First-principles data

Crystal, Space group, System, measured, Method, Result
cubic tellurium (Te), Pm3̄m, -, Te (P3121): volume 33.99 Å³/atom (diffraction), PBE+D3, average volume per atom 32.6 Å3/atom
GaAl3AsSb3, R3m, "(11-20) surface, 10.8 Å film", -, r2SCAN+rVV10, E_vac − E_CBM 4.29 eV
CaMgGe2Si2, R3m, "Sn substituting for Ge (site 2 of 2), 1 in 8", -, DFT-LDA, DOS near EF (about ±0.4 eV) 0.237 states/eV per atom
monoclinic ordered W₀.₅Mo₀.₅, C2/m, "(100)-oriented surface, 4.4 Å thin film", -, DFT (r2SCAN), surface energy per unit area 3.14 J/m²
hexagonal Al₃La₂Si, P6̄m2, "neutral carbon in an interstitial position, supercell of 24 atoms", -, DFT (PBEsol), DOS near EF (about ±0.4 eV) 0.460 states/eV per atom
V4MoWO16, C2, -, -, DFT-LDA, electron effective mass m* 0.68 m0
matlockite-type ClFSr, P4/nmm, "sulfur replacing chlorine, 1-in-8 replacement", -, DFT (PBEsol), calculated widest DOS gap near the Fermi level EF 4.154 eV; calculated HOMO-LUMO gap 0.421 eV
tetragonal tantalum disilicide (TaSi₂), I4/mmm, "(001)-oriented surface, 4.1 Å thin film", TaSi2 (P6222): work function 4.71 eV (298 K), RPBE, E_vac − EF 4.36 eV
trigonal AlMn₈Nb₂Zr, P3m1, -, -, SevenNet-0 (machine-learned potential), Debye temperature from elastic constants 275.8 K
fluorite-type cobalt disilicide, Fm3̄m, "(110)-oriented surface, 5.6 Å thin film", -, DFT (r2SCAN), DOS near EF (about ±0.2 eV) 0.470 states/eV per atom
rhombohedral ordered Cd₀.₅Zn₀.₅O, R3m, "(112̄0)-oriented surface, 6.9 Å thin film", -, DFT (PBEsol), E_vac − E_CBM 4.84 eV
hexagonal N₂TaW, P6̄m2, "(112̄0)-oriented surface, 4.3 Å thin film", -, DFT (PBEsol), surface energy per unit area 2.81 J/m²